Simulation summary

AlB2-type MgB2 (space group P6/mmm) was studied in AM05, where its K_0 equals 152 GPa. Experiment gives it a bulk modulus of 155 GPa (hexagonal MgB2 (AlB2 type), powder, 300 K, synchrotron x-ray diffraction in diamond anvil cell).

Within r2SCAN0, calcium hexaboride (space group Pm-3m) is found to have a K_0 of 159 GPa. In the lab, it shows a bulk modulus of 170 GPa (powder, synchrotron XRD in a diamond anvil cell at room temperature).

rock salt strontium selenide was studied in SCAN, where its K_0 equals 48 GPa. As measured, it has a bulk modulus of 45.2 GPa (powder).

Within r2SCAN, bcc vanadium is found to have a K_0 of 194 GPa. When it is measured, the bulk modulus is 158 GPa.

zircon-type lutetium phosphate was studied in SCAN, where its K_0 equals 171 GPa. When it is measured, the bulk modulus is 169.3 GPa (Hill average of elastic constants measured by Brillouin scattering).

Within LAK, beta-palladium hydride is found to have a K_0 of 150 GPa. In the lab, it shows a bulk modulus of 130 GPa (298 K, DAC XRD compression).

Within r2SCAN, cubic europium(II) fluoride is found to have a K_0 of 77 GPa. Experiment gives it a bulk modulus of 64.4 GPa (fluorite, 300 K, adiabatic, ultrasonic pulse).

rock-salt CaTe (space group Fm-3m) was studied in PBEsol, where its K_0 equals 40 GPa. When CaTe (Fm-3m) is measured, the bulk modulus is 42 GPa (rock-salt).

Within RPBE, A-lanthanum oxide is found to have a K_0 of 105 GPa. Measurements on La2O3 (P-3m1) find a bulk modulus of 102 GPa (powder, high-pressure X-ray diffraction).

Nb2SnC MAX phase (space group P63/mmc) was studied in SCAN, where its K_0 equals 173 GPa. In the lab, it shows a bulk modulus of 180 GPa (211 MAX phase, hexagonal, powder, 300 K, high-pressure synchrotron XRD in DAC).

tetraberyllium boride (space group P4/nmm) was studied in LAK, where its K_0 equals 143 GPa. Measurements on it find a bulk modulus of 123 GPa (298 K, adiabatic).

Within LAK, fcc platinum is found to have a K_0 of 208 GPa. Experiment gives Pt (Fm-3m) a bulk modulus of 282.7 GPa (fcc, 300 K).